[GW (G0W0@PBEsol)] MgHgS2 (R3m): calculated min. direct gap = 1.484 eV
[PET-MAD-S 1.6 (machine-learned potential)] PZT 50/50 (Pb2ZrTiO6) (P4mm), (110) in-plane biaxial strain of +2.4%: elastic strain energy = 9.276 meV per atom, half-trace of the in-plane stress tensor (compression negative) = 4.365 GPa
[r²SCAN+D3(BJ)] WMoS2Se2 (P3m1), -3% biaxial strain in the (0001) plane: calculated min. direct gap = 1.856 eV; vs expt.: WMoS2Se2 (alloy, P63/mmc): optical gap 1.74 eV (nanostructure, UV-Vis absorbance)
[PET-OMat-S (machine-learned potential)] Cs3H4Na (Pmmm): lowest zone-center optical phonon frequency (negative if imaginary) = -324.9 cm⁻¹
[DFT-PBE] AsInS2Te (Imm2), in the ScInS2Te lattice: calculated min. direct gap = 0.682 eV
[rev-vdW-DF2] Ni2P2S3Se3 (R3): formation energy = -0.23 eV per atom
[HSE06@PBE] SSeSn, 2D sheet (remark: doubtful): ionization energy = 6.30 eV
[SCAN] GeRu2Si (P4/mmm): DOS within ~0.2 eV of EF = 0.129 states/eV per atom
[CHGNet 0.3.0 (machine-learned potential)] MgO2Zn (P3m1), (0001) in-plane biaxial strain of +3%: mean atomic volume = 12.5 Å3/atom
[vdW-DF2] CrO9W2 (Cmmm) (remark: doubtful: it includes the strain energy of another functional's geometry): formation energy = -2.09 eV per atom
[MACE-MPA-0 (machine-learned potential)] La2PbGeO6 (P4/mmm) (remark: without LO-TO splitting): highest Γ-point phonon frequency = 624 cm⁻¹
[WC] tin(II) sulfide (SnS) (Imm2), (010) in-plane biaxial strain of -1.2%: calculated energy band gap = 0.00 eV; vs expt.: unstrained SnS (phase not stated): band gap 1.1 eV (indirect, bulk)
[DFT-r2SCAN] HfTiO4 (P21/c), +2% uniaxial strain along [100]: elastic strain energy = 2.750 meV per atom, uniaxial tensile stress (negative in compression) = 3.904 GPa
[DFT-HSE06] BaTiO3 (Amm2): calculated energy band gap = 3.58 eV; vs expt.: BaTiO3 (tetragonal, P4mm): band gap 3.2 eV (approximate)
[DFT-PBE] CaSnO2 (R3m): mean atomic volume = 17.5 Å3/atom
[PET-OMat-S (machine-learned potential)] CoCu3 (Cmme): mean atomic volume = 11.6 Å3/atom